vdW-DF3-opt1 run on F1 Mg6 N1 Si1 Sn1 (space group F-43m, #216), uniaxial strain ∥ [111]: -2.4% finished: E_strained − E_unstrained = 3.258 meV per atom, uniaxial stress σ (positive in tension) = -2.672 GPa
HSE06 run on C1 N4 Si2 (space group Aea2, #41), -4.5% biaxial strain parallel to (010) finished: me* = 0.75 mₑ
PBEsol run on InSb (space group P63/mmc) finished: average DOS within approximately ±0.2 eV of the Fermi level = 0.541 states/eV per atom, mean Fermi speed = 8.023 10⁵ m/s
MS1 run on Al2 Cu1 Mn1 Pt2 Ti2 (space group P-4m2, #115) finished: ΔHf = -0.9 eV/atom
SCAN run on Al4 As4 B3 P3 (space group R3m, #160), uniaxial strain ∥ [0001]: +0.75% finished: me* = 0.32 mₑ
PET-MAD-S 1.6 (machine-learned potential) run on Ru-Zn-Ga compound Ru4ZnGa5 (space group P4/mmm, #123) finished: volume = 14 A^3/atom
HSE06 run on MgZn2Cl6 (magnesium zinc chloride) (space group C2/m, #12) finished: theoretical direct band gap = 6.077 eV
r2SCAN run on HfSiSe (space group P4/nmm), +2% biaxial strain in the (100) plane, other dimensions held finished: lowest zone-center optical phonon frequency (negative if imaginary) = 86.60 1/cm
HSE06 run on Fe-Ir-Pd-Ni compound Fe3Ir2PdNi6 (space group Pmm2, #25) finished: theoretical energy gap = 0.0 eV
r2SCAN run on PdPtSi2 (palladium platinum silicide) (space group Pmc2_1, #26) finished: θD^el = 372.9 K
vdW-DF3-opt2 run on As1 Bi1 Ca1 O6 (space group P312, #149) finished: theoretical energy gap = 1.8 eV
r2SCAN run on BaSrTi2O6 (space group Pmm2) finished: volume = 12 A^3/atom
r2SCAN run on SnSO3 (space group P21/m) (remark: doubtful) finished: volume = 16 A^3/atom
PBEsol run on Nb2Co4Si3 (space group P-3m1) (remark: without LO-TO splitting) finished: top zone-centre optical mode = 374 1/cm
r2SCAN run on Zn3SSeTe (space group Imm2), +3% uniaxial strain along [010] finished: distance from selenium to the furthest atom in its first coordination sphere = 2.485 Å, avg. transverse strain εT = -0.877 %
PET-OMAD-S (machine-learned potential) run on CrB-type niobium monoboride, uniaxial strain ∥ [100]: +2% finished: E_strained − E_unstrained = 4.933 meV per atom, uniaxial stress σ (positive in tension) = 7.310 GPa
HSE06 run on Al2 I1 Na1 S3 (space group Cm, #8), fixed AgAl2S3I cell finished: theoretical energy gap = 3.2 eV
LAK run on Mg-Mn-Rh compound MgMnRh2 (space group Fm-3m, #225) (remark: not the ground state) finished: theoretical energy gap = 0.0 eV
SG4 run on ordered Ba0.5Sr0.5Sc2O4 (space group P-31m, #162) finished: bulk elastic modulus = 84 GPa
PBEsol run on Al1 Ba3 Si1 Sn2 (space group Imm2, #44), fixed Ba3GaAlSn2 cell finished: θD^el = 207.7 K
HSE06@PBE run on sodium tantalum oxide (NaTaO3) (space group Fd-3m, #227) finished: theoretical direct band gap = 4.627 eV [measured: NaTaO3 (perovskite, Pnma): band gap = 4.0 eV (approximate)]
PBEsol run on ordered Ti0.5Hf0.25Zr0.25Rh3 (space group I4/mmm, #139) finished: ΔHf = -0.7 eV/atom
r2SCAN+rVV10 run on ordered NbS1.5Te0.5, nanosheet, uniaxial strain of -0.8% parallel to the shortest primitive vector finished: average DOS within approximately ±0.2 eV of the Fermi level = 0.772 states/eV per atom
HSE06 run on vacancy-ordered double perovskite Rb2SeBr6 (space group Fm-3m, #225), uniaxial strain ∥ [111]: -1.2% finished: theoretical energy gap = 2.6 eV
PBEsol+U run on As2 La2 O2 Ti1 Zn1 (space group P-4m2, #115) finished: average DOS within approximately ±0.2 eV of the Fermi level = 0.461 states/eV per atom
r2SCAN run on B2 Ba2 Ca1 O6 (space group R-3m, #166) finished: crystal density = 4.707 g/cm^3, ⟨dNN⟩ = 1.729 Å, length of lattice vector a = 5.501 Å, lattice parameter c = 17.46 Å, mean bond length between the Ca site and its 6 nearest neighbours = 2.313 Å
rVV10 run on C16H4Cl4N4 (space group P-1, #2), -0.5% biaxial strain parallel to (010) finished: volume = 12 A^3/atom [measured: unstrained C16H4Cl4N4 (P-1): volume = 12.89 Å³/atom (296 K, diffraction)]
HSE06@PBE run on rock salt sodium fluoride, -1.6% biaxial strain parallel to (001) finished: theoretical energy gap = 8.7 eV [measured: unstrained NaF (Fm-3m): band gap = 11.5 eV]
r2SCAN50 run on ordered AsSbSe1.5Te1.5 (space group P2/m, #10) finished: theoretical direct band gap = 1.835 eV
HSE06 run on Ir-Pt-Cu-Al compound IrPtCu2Al2 (space group Fmm2, #42) finished: ΔHf = -0.2 eV/atom
LDA run on ordered Ba0.5Sr0.5ZrO3 (space group I-42m, #121) finished: theoretical energy gap = 3.5 eV
r2SCAN run on Ta2NbW8 (space group C2/m), at 6 GPa finished: average DOS within approximately ±0.4 eV of the Fermi level = 0.396 states/eV per atom